AuBaAs in P6_3/mmc, #194; r²SCAN; volume per atom: 27.6 Å³ per atom
Ta2ZrC in Cmmm, #65; r2SCAN+rVV10; volume per atom: 16.1 Å³ per atom
RhHfGe2 in Pbam, #55; r²SCAN; volume per atom: 16.2 Å³ per atom [measured: volume = 16.35 Å³/atom (diffraction)]
C2O2N2Br2 in P2_12_12_1, #19; r2SCAN+rVV10; volume per atom: 17.9 Å³ per atom [measured: volume = 18.27 Å³/atom (90 K, diffraction)]
Rh3NdSi2 in Imma, #74; r²SCAN; volume per atom: 16.1 Å³ per atom
InK3P2 in Ibam, #72; HSE06; volume per atom: 31.7 Å³ per atom
Pb3O2Br2 in Pnma; r²SCAN; volume per atom: 26.2 Å³ per atom [measured: volume = 25.20 Å³/atom (diffraction)]
ScNbO4 in Cmc21; r²SCAN; volume per atom: 12.7 Å³ per atom
Mg4HgS5 in R3m; r²SCAN; volume per atom: 23.2 Å³ per atom
cubic TiPbO3 in Pm-3m, #221; r2SCANh; volume per atom: 12.1 Å³ per atom [measured: TiPbO3 (P4mm): volume = 12.68 Å³/atom (298 K, diffraction)]
L12 ScPt3 in Pm-3m; revTPSS; volume per atom: 15.5 Å³ per atom [measured: volume = 15.50 Å³/atom (diffraction)]
MoSi in P4/nmm, #129; PBEsol; volume per atom: 13.8 Å³ per atom
CdAg2SiTe4 in I-4, #82; r2SCAN+rVV10; volume per atom: 31.1 Å³ per atom
Zr3Hf4B2N6 in C2/m, #12, NM calculation; r²SCAN; volume per atom: 13.1 Å³ per atom
Mo13O33 in P1, #1; r2SCAN+U; volume per atom: 13.4 Å³ per atom
VSiO3 in C2/c; HSE06; volume per atom: 10.5 Å³ per atom
IrFe3 in Fm-3m, #225; r²SCAN; volume per atom: 12.7 Å³ per atom
LaCu in Cmcm, no spin; r²SCAN; volume per atom: 24.8 Å³ per atom
MnRb2F6 in P6_3mc, #186; r2SCAN+U; volume per atom: 16.1 Å³ per atom [measured: volume = 15.67 Å³/atom (diffraction)]
C6H18B10O2 in P-1, #2; r2SCAN+rVV10; volume per atom: 8.4 Å³ per atom [measured: volume = 9.27 Å³/atom (293 K, diffraction)]
Al2Fe4C in I4_1/amd, #141; r²SCAN; volume per atom: 11.3 Å³ per atom
Ga2CuRu in Cmme, #67; r²SCAN; volume per atom: 13.4 Å³ per atom
GeSiO4 in P3121; HSE06; volume per atom: 13.5 Å³ per atom
Pd3PrS4 in Pm-3n, #223; r²SCAN; volume per atom: 19.2 Å³ per atom